Calculated properties

Within DFT-PBE, CuCrSnS4 in Imma is found to have a volume of 19.2 Å³/atom.

Within r²SCAN+rVV10, ScCo2P in Fm-3m is found to have a magnetic moment of 0.50 μB/atom.

Within PBE force theorem, PbFeF7 in C2/m (transition: Néel) is found to have a Curie-Weiss temperature by the force theorem of -455 K, a magnon bandwidth by the force theorem of 38 meV and a magnon speed by the force theorem of 22.2 km/s.

In3SbSeS2 in P3m1 was studied in r²SCAN+rVV10, where its volume equals 28.6 Å³/atom.

EuAuIn in Pnma was studied in DFT-PBE, where its density equals 10.02 g/cm³, its energy above competing phases equals 9 meV/atom, its cohesive energy equals 3.13 eV/atom and its states at Fermi level equals 0.76 per eV per atom.

Within a Pourbaix diagram (r²SCAN+rVV10, with tabulated energies of ions and oxides), lead fluoride sulfate in C2/c is found to have a largest share of its atoms other than O and H that dissolve or leave as gas from pH 5 to 9 and from 0.6 to 1 V of 100 %, a volume of the solids with oxygen that it turns into where it is least stable from pH 5 to 9 and from 0.6 to 1 V, over its own of 0.0, a largest driving force to decompose in water from pH 5 to 9 and from 0.6 to 1 V of 0.07 eV per atom and a log10 of its highest solubility in mol/kg from pH 5 to 9 and from 0.6 to 1 V of -2.1.

Within DFT-PBE, BaAlSnBi in I4/mmm is found to have a formation energy of -0.44 eV/atom.

CaMn(BO3)2 in R-3 (element: Li) was studied in r²SCAN+U, where its mean binding energy of Li in the voids equals 2.86 eV per atom, its mean voltage on filling with Li equals 2.86 V, its swelling on filling with Li equals 13.4 %, its energy above rivals once filled with Li equals 37 meV per atom and its mean voltage of filling it with Li equals 2.86 V.